Simulation summary

## MoCSi (No. 107)
r2SCAN meta-GGA results
remark: without LO-TO splitting
highest Γ-point phonon frequency: 447 cm^-1

## anti-litharge CuI, -1% uniaxial strain along [110]
r²SCAN+rVV10 results
remark: without LO-TO splitting
highest Γ-point phonon frequency: 149 cm^-1
observed: unstrained CuI (F-43m): highest zone-centre phonon 133 cm⁻¹ (single crystal, 80 K, Raman)

## AlB<sub>2</sub>N<sub>2</sub>P (No. 156)
MACE-MPA-0 (machine-learned potential) results
remark: without LO-TO splitting
highest Γ-point phonon frequency: 806 cm^-1

## zinc-blende AlAs (F-43m)
DFT-LDA results
remark: without LO-TO splitting
highest Γ-point phonon frequency: 360 cm^-1
observed: highest zone-centre phonon 363 cm⁻¹ (zinc blende, Raman)

## In<sub>4</sub>GaAl<sub>2</sub>Sb<sub>7</sub> (No. 160)
MACE-MPA-0 (machine-learned potential) results
remark: without LO-TO splitting
highest Γ-point phonon frequency: 282 cm^-1

## HfZrO4 (Pmmn), +1% biaxial strain in the (001) plane
DFT (PBEsol) results
remark: without LO-TO splitting
highest Γ-point phonon frequency: 648 cm^-1

## In<sub>2</sub>GaAsSb<sub>2</sub> (No. 156), +2% uniaxial strain along [1-100]
r2SCAN meta-GGA results
remark: without LO-TO splitting
highest Γ-point phonon frequency: 212 cm^-1

## PtCo<sub>5</sub>Al<sub>2</sub> (No. 166)
EAM (force field) results
remark: without LO-TO splitting
highest Γ-point phonon frequency: 337 cm^-1